Computed values

Sc$_2$LuLaO$_6$ (Pmc2$_1$); r2SCAN; shear modulus G 84 GPa; Young's modulus 216 GPa
CaAuBi (P63mc); r²SCAN+rVV10; total magnetic moment per atom 0.00 μB per atom
Y3HgInCl12 (C2/m); r²SCAN+rVV10 with independent particles and HSE06's gap, where absorption reaches 1 per μm (remark: by direct transitions alone, 0.27 eV above the indirect gap); absorption onset (α = 1 μm⁻¹) 1.07 eV
Y$_2$OS$_2$ (P2$_1$/c); r2SCAN; volume per atom 19.3 Å³/atom; vs lab value: volume 19.20 Å³/atom (293 K, diffraction)
RbBi2Br7 (P-1); r²SCAN+rVV10; density 5.05 g/cm3; formation energy ΔE$_{cp}$ relative to the most competing phases 6 meV atom⁻¹; cohesive energy 2.70 eV per atom
tungsten trioxide (R3); r2SCAN; static ε$_r$ 32.3; vs lab value: WO3 (P21/c): static permittivity 300
Nb$_2$SrBaO$_6$ (Fm$\bar{3}$m); r²SCAN, from the optical spectrum; ħω_p (Drude) 4.74 eV
SrSbSeF (C2/m), wavelength: 1042, thickness: 10; r2SCAN; solar absorptance of a flat surface 50 %; visible light transmission (VLT) at 10 nm film thickness 78 %; width of the photon-energy interval showing hyperbolic behaviour 1.01 eV; difference in reflectivity between polarization directions at a wavelength of 1042 nm 69 points
Ti$_2$Nd$_2$O$_5$S$_2$ (I4/mmm); r2SCAN; heat of formation -3.16 eV per atom
ScAgGe (P63mc); r²SCAN, from the Fermi surface; directionally averaged Drude plasma energy 1.45 eV
cadmium thiocyanate (C2/m); derived from perturbation theory for the dielectric response (r²SCAN); birefringence in the layer plane 0.365
Na2PdH2 (I4/mmm); HSE06 with spin-orbit coupling; bandgap calculated using HSE06 with SOC 0.00 eV; signed inversion gap at the HSE06 level (positive if normal, negative if inverted) 1.12 eV; HSE06 topologically non-trivial gap 0.00 eV
ScSiB3O8 (P212121); r2SCAN; density 3.35 g/cm3; cohesive energy 6.73 eV per atom
HTeO$_2$F (P2$_1$2$_1$2$_1$); HSE06 with spin-orbit coupling; direct–fundamental bandgap difference ΔE$_g$ in HSE06 with SOC 0.21 eV; ΔE$_{valley}$ (VBM, HSE06) 54 meV
GaCa$_2$Si$_3$ (R3m); PBEsol; resistivity ρ at 300 K 54.6 micro-ohm cm
TaO$_2$(OH)·H$_2$O (Pc); r²SCAN+rVV10; total magnetic moment per atom 0.00 μB per atom
ScBeLiN$_2$ (P3m1); r2SCAN; average electron effective mass 0.86 m₀
perovskite potassium magnesium fluoride; rev-vdW-DF2; volume per atom 12.9 Å³/atom; vs lab value: volume 12.67 Å³/atom (diffraction)
Hg$_3$Cu$_6$Sb$_4$S$_{12}$ (R3); r2SCAN; theoretical bandgap 0.43 eV
B2 CdY; r2SCAN; minimum over directions of the r2SCAN phonon-limited resistivity ρ at 300 K 27.63 micro-ohm cm; resistivity ratio of the least conductive to the most conductive direction at the r2SCAN level 1; electrical resistivity due to phonon scattering at 77 K, calculated with Ziman's formula and the r2SCAN functional 5.60 micro-ohm cm; temperature coefficient of the phonon-limited resistivity at 300 K in r2SCAN 0.346 % per K; electron transport lifetime τ$_{tr}$ at 300 K (Drude model, r2SCAN) 9.2 fs; Drude plasma frequency calculated with r2SCAN 4.40 eV
tin tungstate (Cc); at 0 K, r²SCAN; max. clamped EO coefficient r$_{ij}$ 6.21 pm/V; n³r^S in the optimum orientation 56.3 pm/V; largest clamped electro-optic figure of merit n³r/ε with ε along the field 5.42 pm/V
lithium orthotitanate (Cmcm); r2SCAN; static ε$_r$ 7.6
thallium indium diselenide (R3m), temperature: 600, carriers: electrons, doping: 19; r²SCAN's bands with HSE06's correction to the gap (with spin-orbit coupling); theoretical band-gap energy (incl. SOC) 0.67 eV; vs lab value: TlInSe2 (I4/mcm): band gap 1.18 eV (300 K, optical absorption edge)
MoSc$_2$B$_6$ (P6/mmm); isotropic Eliashberg theory in r²SCAN; r2SCAN-based critical temperature within the isotropic Migdal–Eliashberg formalism 0.0 K
HgLi$_4$Sb$_2$ (R$\bar{3}$m); r²SCAN with spin-orbit coupling; signed inversion gap at the r2SCAN level (positive if normal, negative if inverted) 0.32 eV
Tl$_{14}$CaSr (P4mm); PBEsol, Reuss's bound at 300 K; B$_R$ (300 K, PBEsol) 31.6 GPa
La$_2$I$_3$Cl$_3$ (P$\bar{6}$); HSE06+D3; volume per atom 30.4 Å³/atom
IrSrSb (P2$_1$3); r2SCAN; total magnetic moment per atom 0.00 μB per atom
Ag2WS4 (I-42m); r²SCAN+rVV10; electron DOS mass 2.88 m₀; electron effective mass in the lightest direction 1.33 m₀; largest principal value of the conduction-band effective mass tensor 2.65 m₀; splitting between the lowest and next conduction bands at the conduction band minimum 0.02 eV; valence-band DOS effective mass 3.32 m₀; lowest hole effective mass in any crystal direction 0.78 m₀
MoLi$_4$O$_5$ (Cc), start: r²SCAN; G₀W₀@r²SCAN; minimum direct G0W0 band gap (r2SCAN starting point) 4.49 eV; direct QP gap minus fundamental QP gap (G_0W_0 from r2SCAN) 0.00 eV
AlGaTi$_4$N$_2$ (P$\bar{6}$m2); r²SCAN with the coupling to phonons; electronic specific heat coefficient γ calculated with r2SCAN 11.08 mJ/(mol K²)
BaGeP$_2$S$_6$ (P2$_1$); HSE06; theoretical bandgap 3.35 eV